Q: What does PBE+U give for Ca7FePt2O12 (space group R32)?
A: The largest local magnetic moment (spin contribution) is 3.730 μ_B.

As measured, CuMnO2 (C2/m) has an ordered moment of 3.03 μB (for Mn, roughly, at 4 K, by neutron diffraction, on a powder).
Q: What does GGA-PBEsol give for CuMnO2 (space group C2/m) (+1.5% uniaxial strain along [010], other dimensions held)?
A: The largest local magnetic moment (spin contribution) is 3.231 μ_B and the strain-induced change in total energy is 1.404 meV atom⁻¹.

Task: estimate the GGA-PBEsol result for InCrF4 (space group P-43m) (remark: doubtful).
Answer: largest local magnetic moment (spin contribution) 2.296 μ_B

Q: What does BLYP give for HfZrMo2O8 (space group Pmmm)?
A: The largest local magnetic moment (spin contribution) is 1.767 μ_B.

Task: estimate the DFT-LDA result for LiFeF3 (space group Cmc21) (+1.2% biaxial strain in the (001) plane).
Answer: largest local magnetic moment (spin contribution) 3.549 μ_B, strain-induced change in total energy 0.888 meV atom⁻¹ and mean in-plane normal stress in the tension-positive convention 1.781 GPa

As measured, unstrained KCrF3 (monoclinic perovskite (I112/m), C2/m) has an ordered moment of 3.34 μB (for Cr, 10 K, neutron powder diffraction).
Q: What does GGA-PBE give for KCrF3 (space group C2/m) (-1.6% biaxial strain in the (001) plane)?
A: The largest local magnetic moment (spin contribution) is 3.709 μ_B, the strain-induced change in total energy is 2.595 meV atom⁻¹ and the mean in-plane normal stress in the tension-positive convention is -1.504 GPa.

Q: What does PBE+U give for GdTiO3Cl (space group C2/m)?
A: The largest local magnetic moment (spin contribution) is 6.840 μ_B.

Task: estimate the PBE+U result for RbAg7Fe2O6 (space group C2/m).
Answer: largest local magnetic moment (spin contribution) 3.710 μ_B

In experiments on MnSO4 (orthorhombic, Cmcm), the ordered moment is 4.8 μB (for Mn, 4.2 K).
Q: What does WC give for MnSO4 (space group Cmcm) (spins ferromagnetic)?
A: The largest local magnetic moment (spin contribution) is 4.428 μ_B.

Q: What does mBJ give for CoNiF4 (space group Cmmm) (+3.6% biaxial strain in the (001) plane, other dimensions held)?
A: The largest local magnetic moment (spin contribution) is 2.862 μ_B.

Task: estimate the r2SCAN meta-GGA result for CdMnSe2 (space group P3m1) (remark: not the ground state).
Answer: largest local magnetic moment (spin contribution) 4.333 μ_B

Q: What does GGA-PBE give for Bi2FeAlO6 (space group R-3) (-1% biaxial strain in the (0001) plane)?
A: The largest local magnetic moment (spin contribution) is 3.979 μ_B, the strain-induced change in total energy is 2.706 meV atom⁻¹ and the mean in-plane normal stress in the tension-positive convention is -3.349 GPa.

Task: estimate the r2SCAN meta-GGA result for ZnCo2O4 (space group Fd-3m).
Answer: largest local magnetic moment (spin contribution) 0.000 μ_B

Q: What does HSE06 hybrid DFT give for Na4CuPdF8 (space group P-1) (-1.2% biaxial strain in the (001) plane)?
A: The largest local magnetic moment (spin contribution) is 0.815 μ_B.

Q: What does r2SCAN meta-GGA give for Sr2PVO6 (space group I4/mmm)?
A: The largest local magnetic moment (spin contribution) is 1.810 μ_B.

Task: estimate the PBEsol+U result for RbKMnF4 (space group I4mm).
Answer: largest local magnetic moment (spin contribution) 4.532 μ_B and hole effective mass (harmonic mean over directions) 1.091 mₑ

Q: What does r²SCAN+rVV10 give for VSnS4 (space group P-3m1)?
A: The largest local magnetic moment (spin contribution) is 1.280 μ_B.

Q: What does PBE+U give for CaAgVO4 (space group Cmcm)?
A: The largest local magnetic moment (spin contribution) is 0.000 μ_B.

Q: What does r2SCAN meta-GGA give for BaFe2TiO6 (space group R3)?
A: The largest local magnetic moment (spin contribution) is 3.914 μ_B.

Q: What does r2SCAN meta-GGA give for Ag2Pb2Ni3O6 (space group P-31m)?
A: The largest local magnetic moment (spin contribution) is 1.290 μ_B.

Task: estimate the r2SCAN meta-GGA result for Na4HgVO5 (space group Cmcm).
Answer: largest local magnetic moment (spin contribution) 0.860 μ_B

Q: What does PBE+U give for Co4TiSiO8 (space group P1)?
A: The largest local magnetic moment (spin contribution) is 2.710 μ_B.

Task: estimate the rev-vdW-DF2 result for MnFeB8 (space group P2/m).
Answer: largest local magnetic moment (spin contribution) 0.524 μ_B

Task: estimate the r2SCAN meta-GGA result for Sr2AuCrO4 (space group P4/mmm) (remark: not the ground state).
Answer: largest local magnetic moment (spin contribution) 3.533 μ_B

Task: estimate the PBE+U result for MgCrBO4 (space group Ccc2).
Answer: largest local magnetic moment (spin contribution) 2.870 μ_B

Q: What does r2SCAN meta-GGA give for MnZrO3 (space group R3c) (-2% biaxial strain in the (0001) plane)?
A: The largest local magnetic moment (spin contribution) is 4.440 μ_B.

Q: What does r2SCAN meta-GGA give for Na6Ni5Ag2O10 (space group Cm)?
A: The largest local magnetic moment (spin contribution) is 1.570 μ_B.

Q: What does GGA-PBEsol give for MnTi2SnO6 (space group R3) (-1% biaxial strain in the (0001) plane)?
A: The largest local magnetic moment (spin contribution) is 4.266 μ_B, the strain-induced change in total energy is 2.747 meV atom⁻¹ and the mean in-plane normal stress in the tension-positive convention is -3.494 GPa.

Q: What does rVV10 give for Sr2CoWS6 (space group Fm-3m) (at 2 GPa)?
A: The largest local magnetic moment (spin contribution) is 0.962 μ_B.

Q: What does r2SCAN meta-GGA give for MgCoGeO4 (space group Imma)?
A: The largest local magnetic moment (spin contribution) is 2.427 μ_B.

Experiment gives FeCO3 (R-3c) an ordered moment of 5 μB (calcite type, for Fe, neutron diffraction).
Task: estimate the GGA-PBEsol result for siderite (iron(II) carbonate) (space group R-3c) (remark: not the ground state).
Answer: largest local magnetic moment (spin contribution) 3.432 μ_B

Task: estimate the HSE03 result for rutile-type vanadium difluoride (-0.5% biaxial strain in the (001) plane).
Answer: largest local magnetic moment (spin contribution) 2.731 μ_B